Computed values

| Formula | Symmetry | Method | Atomic volume [Å³ per atom] | lab value |
|---|---|---|---|---|
| strontium hydroxyfluoride (Sr(OH)F) | Cm | r2SCAN+rVV10 | 11.9 | - |
| Cu3 N1 Ni1 | Pm-3m | r2SCAN meta-GGA | 10.8 | - |
| C17 F4 | P3m1 | r2SCAN+rVV10 | 10.9 | - |
| quadruple perovskite LaCu3Fe4O12 | - | DFT (PBE) | 9.9 | volume = 10.25 Å³/atom (300 K, diffraction) |
| As2 Cd1 Na2 Sr1 | Pmc2_1 | r2SCAN meta-GGA | 25.0 | - |
| Cu1 F7 Ti1 | Imma | r2SCAN meta-GGA | 13.5 | - |
| Ba2 Fe1 H6 | Fm-3m | DFT (PBE) | 13.6 | - |
| BaMgCl4 | I41/a | r2SCAN+rVV10 | 28.2 | - |